Calculated properties

According to PET-OMat-S (machine-learned potential), Ru<sub>4</sub>IrRhSi<sub>2</sub> in P-4m2 has a volume per atom of 14.0 Å³ per atom.
Experimentally, AgIn2 (I4/mcm) has a volume of 22.17 Å³/atom (diffraction). At the HSE06 hybrid DFT level, phi-AgIn<sub>2</sub> shows a volume per atom of 22.7 Å³ per atom.
According to r2SCAN meta-GGA, Ti<sub>2</sub>TaMoC<sub>3</sub> in P-1 (P-1 order with 60% unlike pairs) has a volume per atom of 11.8 Å³ per atom.
Measurements on SnCl2 (Pnma) find a volume of 26.49 Å³/atom (diffraction). At the DFT-LDA level, cotunnite-type SnCl2 in Pnma (started as Pnma) shows a volume per atom of 23.6 Å³ per atom.
According to r2SCAN meta-GGA, La<sub>4</sub>Ru<sub>3</sub>Cu in Pmm2 has a volume per atom of 23.9 Å³ per atom.
According to PET-OMat-S (machine-learned potential), LuVNO in P4/mmm has a volume per atom of 12.1 Å³ per atom.
At the HSE06 hybrid DFT level, PdAgGa<sub>2</sub> in P4/mmm shows a volume per atom of 15.8 Å³ per atom.
According to BEEF-vdW, TiVNiSi<sub>3</sub> in Amm2 has a volume per atom of 13.0 Å³ per atom.
At the MACE-MPA-0 (machine-learned potential) level, Y<sub>4</sub>AuZn in P4/mmm shows a volume per atom of 26.9 Å³ per atom.
At the PET-OMat-S (machine-learned potential) level, Ti<sub>3</sub>Ta<sub>3</sub>Si<sub>4</sub> in Amm2 shows a volume per atom of 15.5 Å³ per atom.
At the r2SCAN meta-GGA level, MgSc<sub>2</sub>ZrO in P4/mmm shows a volume per atom of 18.0 Å³ per atom.
Experiment gives unstrained ZnTe (P63mc) a volume of 27.59 Å³/atom (diffraction). According to DFT-LDA, wurtzite ZnTe in P63mc (+2% uniaxial strain along [11-20]) has a volume per atom of 28.1 Å³ per atom.
At the HSE06 hybrid DFT level, YCuO<sub>3</sub> in R-3c (-0.8% biaxial strain in the (0001) plane) shows a volume per atom of 10.5 Å³ per atom.
At the HISS level, InAu2SnBi in C2/m shows a volume per atom of 25.0 Å³ per atom.
Experiment gives KYbSe2 (R-3m) a volume of 27.68 Å³/atom (293 K, diffraction). At the r2SCAN meta-GGA level, KYbSe2 in P63/mmc shows a volume per atom of 28.0 Å³ per atom.
According to HSE06 hybrid DFT, KBaP in F-43m (-2.4% biaxial strain in the (110) plane) has a volume per atom of 36.0 Å³ per atom.
According to DFT (PBEsol), Sc<sub>2</sub>Fe<sub>2</sub>Ge<sub>3</sub> in Cmcm has a volume per atom of 15.6 Å³ per atom.
At the HSE06 hybrid DFT level, Zr<sub>4</sub>WGe<sub>3</sub> in I4/mcm shows a volume per atom of 18.3 Å³ per atom.
At the r2SCAN meta-GGA level, YFe<sub>2</sub> in Fd-3m (remark: doubtful) shows a volume per atom of 16.5 Å³ per atom.
According to SevenNet-l3i5 (machine-learned potential), YZr<sub>4</sub>TiGe<sub>4</sub> in P4/m has a volume per atom of 20.0 Å³ per atom.
According to r2SCAN+SOC, Hf<sub>3</sub>Ti<sub>3</sub>CoSeS in P-6 (+1.6% biaxial strain in the (0001) plane) has a volume per atom of 16.6 Å³ per atom.
According to r2SCAN meta-GGA, Nb<sub>2</sub>AuAl<sub>3</sub> in R-3m has a volume per atom of 16.0 Å³ per atom.
According to DFT (PBEsol), Ti5Co6Ni in Immm (at 1.5 GPa) has a volume per atom of 12.0 Å³ per atom.
According to optB88-vdW, PoBiBr in P3m1 (+1% uniaxial strain along [11-20]) has a volume per atom of 36.8 Å³ per atom.
According to DFT (PBEsol), Cd<sub>3</sub>Hg<sub>4</sub>SSe<sub>6</sub> in Cm has a volume per atom of 28.2 Å³ per atom.
According to HSE06 hybrid DFT, ordered Si<sub>0.5</sub>Ge<sub>0.5</sub>S<sub>2</sub> in I-4 (-2% biaxial strain in the (100) plane) has a volume per atom of 22.7 Å³ per atom.
At the r2SCAN meta-GGA level, MgZn<sub>2</sub>Te<sub>3</sub> in P-3m1 shows a volume per atom of 24.5 Å³ per atom.
According to PET-MAD-S 1.6 (machine-learned potential), Pd<sub>10</sub>InHgSe<sub>2</sub> in I4/mmm (+1% biaxial strain in the (001) plane) has a volume per atom of 16.7 Å³ per atom.
At the MACE-MPA-0 (machine-learned potential) level, In<sub>3</sub>GaAl<sub>3</sub>P<sub>7</sub> in R3m (+1% biaxial strain in the (0001) plane) shows a volume per atom of 23.5 Å³ per atom.
At the r2SCAN meta-GGA level, double perovskite LiLa<sub>2</sub>NbO<sub>6</sub> (+1% uniaxial strain along [001]) shows a volume per atom of 12.9 Å³ per atom.
According to PET-OMAD-S+D3(BJ) (machine-learned potential), RbHg<sub>2</sub>ScTe<sub>4</sub> in I222 has a volume per atom of 33.3 Å³ per atom.
According to PET-OMAD-S (machine-learned potential), ZrTa3Ge2 in Fmm2 has a volume per atom of 17.2 Å³ per atom.